At the DFT-r2SCAN level, a random solid solution of Ga₀.₆₂₅V₀.₃₇₅N in P6₃mc, hexagonal shows a mixing energy of 174.2 meV per atom, an interaction parameter Ω of 1.486 eV per shared site, a density of 5.48 g/cc and a unit-cell volume increase over the Vegard value of 5.9 %.

According to DFT-r2SCAN, the (211) cesium surface in Im3̄m, cubic (terminated by half a layer of Cs, with Cs beneath) has an E_surf of 0.08 J m⁻².

According to r2SCAN with HSE06 band edges, C incorporated on the P sublattice in Sr₃Al₂P₄ in C2/c, monoclinic (8f site at (0.16, 0.08, 0.58), most favorable growth conditions for the defect) has a defect formation energy with EF halfway between the VBM and CBM of 1.80 eV.

At the DFT-HSE06 level, the (001) ordered ZrSe₀.₅S₁.₅ surface in Pmn2₁, orthorhombic (terminated by 2 S, with 2 Zr beneath, from the bulk band edges) shows a valence band maximum below the vacuum level of 6.52 eV. As measured, ZrSe0.5S1.5 (alloy, P-3m1) has an ionisation energy of 6.74 eV ((001) face, photoemission threshold).

At the DFT-HSE06 level, a native S interstitial in ordered ZnSe₀.₂₅S₀.₇₅ in P4̄3m, cubic shows a photoluminescence linewidth at room temperature for recombination of a conduction-band electron with the defect in charge state +1 of 0.40 eV.

At the r2SCAN+rVV10 with HSE06 band edges level, Mg incorporated on the La sublattice in LaPS₄ in I4₁/acd, tetragonal (8a (0, 0.25, 0.38)) shows a zero-phonon transition energy for electron capture by the q = 0 defect of 2.52 eV, a relaxation energy for electron capture in charge state 0 of 0.57 eV, an average vibrational quantum for electron capture by a centre of charge 0 of 32 meV, a lower-bound Huang-Rhys factor for capture of an electron by the defect with charge 0 of 17.4, a classical NMP barrier (e⁻ capture, initial charge state 0) of 1.70 eV and an emission maximum assuming radiative electron capture by a center of charge 0 of 1.96 eV.

At the r2SCAN with HSE06 band edges level, Be on B's site in Zn4B6O13 in I-43m (in the growth that favours it most) (remark: further charges may be stable) shows a charge-state 0 formation energy (EF at the VB maximum) of 1.82 eV and a charge-state -1 formation energy (EF at the VB maximum) of 3.56 eV.

At the DFT-HSE06 level, a missing O atom in beryllium hypophosphite in P4₁2₁2, tetragonal (site multiplicity 8, Wyckoff letter b, coordinates 0.06, 0.71, 0.97) shows a charge-state transition level (2+/0) referenced to the VBM of 2.63 eV and a charge-state transition level (2+/0) under the CBM of 4.89 eV.